According to r²SCAN+U, CuZnMnO4 [Imma, #74] has a V/N of 10.3 Å^3/atom.

According to r²SCAN, YReOs [P3m1, #156] has a theoretical density of 14.14 g cm⁻³, a formation energy ΔE_cp relative to the most competing phases of 2 meV atom⁻¹, an energy of cohesion of 6.87 eV atom⁻¹ and a DOS(E_F) of 0.77 per eV per atom.

According to r²SCAN, YTi3(BO3)4 [R32, #155] has a formation energy of -2.97 eV atom⁻¹.

According to r²SCAN, Ni8H [P-3m1, #164] has a magnetization M of 0.00 μ_B/atom.

According to r²SCAN+rVV10, Cs2TiAl2As4 [P42/mcm, #132] has a magnetization M of 0.00 μ_B/atom.

At the a learned potential, on a structure that the potential relaxed and DFT didn't level, Tc2AlSi [P4/mmm] shows a V_MLIP (MLIP-relaxed geometry, not DFT-relaxed) of 13.35 Å^3/atom, a MLIP formation energy (MLIP-relaxed structure, no DFT relaxation) of -0.357 eV atom⁻¹ and a MLP-predicted formation energy with respect to competing phases for a structure relaxed by the MLP only, without DFT of 168 meV atom⁻¹.

According to optB86b-vdW, CaSn2P2 [P63/mmc, #194] has a magnetization M of 0.00 μ_B/atom.

According to r²SCAN, Ni2PdO3 [P-3m1, #164] has a theoretical density of 7.68 g cm⁻³, a formation energy ΔE_cp relative to the most competing phases of 176 meV atom⁻¹ and an energy of cohesion of 4.47 eV atom⁻¹.

Measurements on LiLuF4 (I41/a) find a density of 6.15 g/cm³. At the GGA-PBE level, scheelite-type LiLuF4 shows a theoretical density of 5.97 g cm⁻³, a formation energy ΔE_cp relative to the most competing phases of -25 meV atom⁻¹ and an energy of cohesion of 5.43 eV atom⁻¹.

According to r²SCAN+U+rVV10, Cs2AgMoCl6 [Fm-3m, #225] has a magnetization M of 0.00 μ_B/atom.

According to HSE, AcPtSb [F-43m, #216] has a calculated energy gap of 0.06 eV.

Experiment gives SbSeI (Pnma) a density of 5.88 g/cm³ (298 K, X-ray). According to rev-vdW-DF2, SbSeI [Pnma] has a theoretical density of 5.69 g cm⁻³ and a formation energy ΔE_cp relative to the most competing phases of -36 meV atom⁻¹.

At the r²SCAN level, Li2FeOSe [I4/mmm, #139] shows a theoretical density of 4.34 g cm⁻³ and an energy of cohesion of 4.04 eV atom⁻¹.

At the r²SCAN level, CsFeSe2 [Ima2, #46] shows a magnetization M of 0.00 μ_B/atom.

At the GGA-PBE level, Sr2AuGaSi2 [Imm2, #44] shows a V/N of 24.8 Å^3/atom.

At the GGA-PBE level, ThFeSi [I41md, #109] shows a largest atom-resolved magnetic moment of 1.14 Bohr magnetons, a spontaneous magnetization of 0.00 T, an abs((N_↑ − N_↓)/(N_↑ + N_↓)) at E_F of 0.0 % and a min(E_non-FM) − E_FM of -14 meV per magnetic atom.

At the r²SCAN level, Dy4MoAl7 [F-43m, #216] shows a V/N of 20.0 Å^3/atom.

According to r²SCAN, CeIrIn5 [P4/mmm, #123] has a magnetization M of 0.00 μ_B/atom.

Measurements on Fe3(PO4)2·8H2O (C2/m) find a volume of 8.38 Å³/atom (diffraction). At the r²SCAN+U+rVV10 level, vivianite (Fe3(PO4)2·8H2O) shows a V/N of 8.1 Å^3/atom.

At the r²SCAN level, NaGe2N3 [Cmc21, #36] shows a V/N of 12.2 Å^3/atom.

According to r²SCAN, CuNiO2 [P3121, #152] has a largest atom-resolved magnetic moment of 1.50 Bohr magnetons and a spontaneous magnetization of 0.31 T.

As measured, MgSO4·5H2O (P-1) has a density of 1.904 g/cm³ (pentahydrite, X-ray). At the r²SCAN+D3 level, MgSO4·5H2O [P-1] shows a theoretical density of 1.99 g cm⁻³ and a formation energy ΔE_cp relative to the most competing phases of 1 meV atom⁻¹.

In the lab, SrFe2O4 (P21/c) shows a volume of 14.32 Å³/atom (diffraction). According to the learned potential PET-OMATPES, at its own relaxed structure and not DFT's, SrFe2O4 [P21/m, #11] has a MLIP-relaxed volume of 13.07 Å^3/atom, a MLIP formation energy (MLIP-relaxed structures) of -2.024 eV atom⁻¹ and a ΔE_MLIP vs. competing phases (all phases MLIP-relaxed) of 17 meV atom⁻¹.

At the r²SCAN level, LiAu7 [Im-3m, #229] shows a magnetization M of 0.00 μ_B/atom.

In experiments on PbMnO(BO3) (Pnma), the volume is 12.16 Å³/atom (diffraction). At the GGA-PBEsol level, PbMnO(BO3) [Pnma, #62] shows a V/N of 12.1 Å^3/atom.

According to r²SCAN+rVV10, La2Cu2Sb3As [P4mm, #99] has a formation energy of -0.89 eV atom⁻¹.

According to r²SCAN, Zr2CAs [P63/mmc, #194] has a K_0 of 169 GPa, a shear modulus of 106 GPa and an elastic modulus of 264 GPa.

According to a Pourbaix diagram (r²SCAN+U, with tabulated energies of ions and oxides), BiMnAsO6 [P312, #149] has a highest atomic fraction in aqueous or gaseous species (excluding O and H atoms) at pH 0 over the potential range 1.23 to 1.8 V of 67 %, a V(O-containing solid products)/V(parent) at maximum ΔG_pbx over 1.23 to 1.8 V, pH 0 of 0.4 and a maximum Pourbaix decomposition energy at pH 0 from 1.23 to 1.8 V of 0.07 eV atom⁻¹.

According to r²SCAN, FeVF6 [R-3, #148] has a formation energy of -2.96 eV atom⁻¹.

According to r²SCAN, U2Si [P-3m1, #164] has a theoretical density of 13.60 g cm⁻³, an energy of cohesion of 5.24 eV atom⁻¹ and a DOS(E_F) of 1.813 per eV per atom.

As measured, CuAu (Imma) has a volume of 14.44 Å³/atom (diffraction). At the r²SCAN level, CuAu II shows a V/N of 14.5 Å^3/atom.

According to r²SCAN+U, LaMn3Cr4O12 [Im-3, #204] has a FM stabilisation energy with both spin configurations on a common structure of -3.1 meV per magnetic atom, a change in E_AFM − E_FM per 1% volume expansion of 1.72 meV per magnetic atom, a (V_↑↑ − V_↑↓)/V_↑↓ of 0.43 %, a ratio of local moment magnitudes in the ferromagnetic state to those in the antiferromagnetic state of 1.02, a magnitude of the change in the energy difference between parallel and antiparallel spin configurations on 1% volume expansion of 1.72 meV per magnetic atom and a magnitude of the volume change needed to make the two magnetic orders degenerate of 1.3 %.